Simulation summary

Task: estimate the DFT (PBE) result for MnP-type NiSi [Pnma] (-1% biaxial strain in the (100) plane).
Answer: mean density of states in a window of roughly ±0.2 eV centred on E_F 0.287 states/eV per atom, energy difference ΔE with respect to the unstrained lattice 2.252 meV per atom and ⟨σ_∥⟩ (tension positive) -2.927 GPa

Q: What does MACE-MPA-0+D3(BJ) (machine-learned potential) give for Al6P3As2Sb [#8]?
A: The polycrystalline shear modulus in the Voigt-Reuss-Hill approximation is 38.75 GPa, the modulus of elasticity (Hill average) is 101.8 GPa, the Poisson's ratio ν_H in the Hill approximation is 0.314, the empirical Vickers hardness estimate is 5.851 GPa, the polycrystalline longitudinal sound velocity is 6.583 km/s and the isotropic aggregate V_S is 3.431 km/s.

Q: What does r2SCAN meta-GGA give for Bi4O3S3 [P2/m] (on the lattice of Y4O3S3) (remark: doubtful: a control may not isolate what it is meant to, or may not be quite as described)?
A: The calculated band gap E_g is 0.47 eV.

Task: estimate the r2SCAN+D3(BJ) result for InB3N4 [#12].
Answer: mean In-site bond distance (CN = 3) 2.124 Å

Q: What does SevenNet-0 (machine-learned potential) give for ZrTa2C3 [#11] (uniaxial strain ε = +1% along [001])?
A: The atomic volume is 11.8 Å3/atom.

Task: estimate the MACE-MPA-0 (machine-learned potential) result for SnGeTe2 [R-3m] (+1.2% biaxial strain in the (0001) plane).
Answer: energy difference ΔE with respect to the unstrained lattice 1.469 meV per atom and ⟨σ_∥⟩ (tension positive) 0.652 GPa

Q: What does DFT (PBEsol) give for CaAl2HfO6 [#155] (under 9 GPa pressure)?
A: The volume change is -4.128 %.

Q: What does CHGNet 0.3.0 (machine-learned potential) give for Mg3NiO4 [#221] (remark: not the ground state)?
A: The polycrystalline longitudinal sound velocity is 7.322 km/s, the isotropic aggregate V_S is 4.027 km/s and the Θ_D (elastic) is 630.6 K.

Task: estimate the PBEsol+D3(BJ) result for a nanosheet of SnSSe (uniaxial strain of +1.5% in the sheet plane, transverse to the shortest primitive vector, no Poisson relaxation) (remark: doubtful).
Answer: ionisation energy 6.45 eV

Task: estimate the HSE06@PBE result for Te4Se5 [#1] (ordered, space group P1, 89% unlike pairs).
Answer: calculated direct band gap 0.662 eV

Task: estimate the PET-OMat-S (machine-learned potential) result for CrNiTe2 [R3m] (remark: without LO-TO splitting).
Answer: highest-frequency Γ mode without LO–TO splitting 231 cm⁻¹

Q: What does r2SCAN+SOC give for WMo [#74] (initial symmetry C2/m) (remark: doubtful: it includes the strain energy of another functional's geometry)?
A: The ΔE relative to Imma is 1.61 meV per atom.

Task: estimate the DFT-LDA result for In2GaP3 [#44] (uniaxial strain ε = -0.75% along [100]).
Answer: reciprocal of the direction-averaged inverse hole effective mass 0.148 m₀, energy difference ΔE with respect to the unstrained lattice 0.445 meV per atom and uniaxial normal stress (compression negative) -0.793 GPa

Task: estimate the DFT (PBE) result for CdZnTe2 [#156] (remark: without LO-TO splitting).
Answer: highest-frequency Γ mode without LO–TO splitting 165 cm⁻¹

Q: What does DFT-LDA give for BAlN2 [#156]?
A: The theoretical density is 3.409 g cm⁻³, the mean nearest-neighbor separation is 1.629 Å, the unit cell dimension a is 2.827 Å, the lattice parameter c is 4.632 Å and the mean B-site bond distance (CN = 4) is 1.662 Å.

Task: estimate the DFT (PBEsol) result for PdAg3 [#187].
Answer: C13 87.41 GPa, C33 222.4 GPa, C44 32.38 GPa, Poisson's ratio ν_H in the Hill approximation 0.354, polycrystalline longitudinal sound velocity 4.188 km/s and isotropic aggregate V_S 1.988 km/s

Q: What does rev-vdW-DF2 give for NiHg4 [Im-3m]?
A: The lowest ω_opt(Γ) (< 0 if imaginary) is 36.26 cm⁻¹.

Task: estimate the DFT (PBEsol) result for Au3In2Ag [#12].
Answer: mean density of states in a window of roughly ±0.2 eV centred on E_F 0.265 states/eV per atom

Task: estimate the DFT (PBEsol) result for C54 titanium disilicide (uniaxial strain ε = -2% along [001]).
Answer: calculated band gap E_g 0.00 eV
Experiment gives unstrained TiSi2 (Fddd) a band gap of 0 eV (a metal, no gap).

Q: What does MACE-MPA-0 (machine-learned potential) give for BaCaHf2O6 [#25] (remark: without LO-TO splitting)?
A: The highest-frequency Γ mode without LO–TO splitting is 765 cm⁻¹.

Q: What does DFT (PBE) give for 6H-SiC [P63mc] (-1.6% biaxial strain in the (0001) plane)?
A: The reciprocal of the direction-averaged inverse hole effective mass is 0.720 m₀, the energy difference ΔE with respect to the unstrained lattice is 10.96 meV per atom and the ⟨σ_∥⟩ (tension positive) is -9.900 GPa.
Measurements on SiC (6H, P63mc) find a hole mass of 1 m_e (p-type, Hall measurements).

Task: estimate the DFT (PBEsol) result for CrVCN [P4/mmm].
Answer: C12 258.0 GPa, C13 138.7 GPa, C33 638.7 GPa, C44 136.9 GPa, highest spin moment of any atom 1.011 Bohr magnetons and Poisson's ratio ν_H in the Hill approximation 0.262

Q: What does PET-OMAD-S (machine-learned potential) give for tantalum disilicide [#139]?
A: The atomic volume is 14.4 Å3/atom.
Experiment gives TaSi2 (P6422) a volume of 14.47 Å³/atom (diffraction).

Task: estimate the MACE-MPA-0+D3(BJ) (machine-learned potential) result for Cs2HgS2O6 [#166].
Answer: lowest ω_opt(Γ) (< 0 if imaginary) 60.65 cm⁻¹